Simulation summary

When MgZrN2 (R-3m) is calculated with PBEsol, the cell volume per atom is 11.3 Å^3/atom.

We ran r2SCAN on InGaAlAs3 (Cc) and found that its cell volume per atom is 24.5 Å^3/atom.

We ran PET-OMAD-S (machine-learned potential) on CdIn2Te4 (cadmium indium telluride) (No. 87) and found that its cell volume per atom is 33.6 Å^3/atom. In the lab, CdIn2Te4 (I-4) shows a volume of 34.10 Å³/atom (diffraction).

We ran AM05 on Zn2BiS (R-3m) and found that its cell volume per atom is 20.1 Å^3/atom.

We ran r2SCAN+SOC on WGe2 (tungsten digermanide) (No. 139) and found that its cell volume per atom is 15.1 Å^3/atom.

When Ga5P4Bi (R3m) is calculated with HISS, the cell volume per atom is 21.9 Å^3/atom.

We ran BEEF-vdW on Ruddlesden–Popper cesium tetrachlorocadmate and found that its cell volume per atom is 36.3 Å^3/atom. In experiments on it, the volume is 33.36 Å³/atom (diffraction).

When NaGaPbO4 (No. 82) is calculated with PBEsol, the cell volume per atom is 16.6 Å^3/atom.

We ran HISS on Mg3ZnSi2 (No. 224) and found that its cell volume per atom is 20.1 Å^3/atom.

When In3Al2As5 (No. 160) (+1.5% uniaxial strain along [0001]) is calculated with r2SCAN, the cell volume per atom is 26.4 Å^3/atom.

We ran PET-OMat-S+D3(BJ) (machine-learned potential) on zinc-blende ZnSe (F-43m) (+3% uniaxial strain along [110]) and found that its cell volume per atom is 22.9 Å^3/atom. Experimentally, unstrained ZnSe (F-43m) has a volume of 22.55 Å³/atom (diffraction).

When Ge2Si (No. 44) is calculated with r2SCAN, the cell volume per atom is 21.8 Å^3/atom.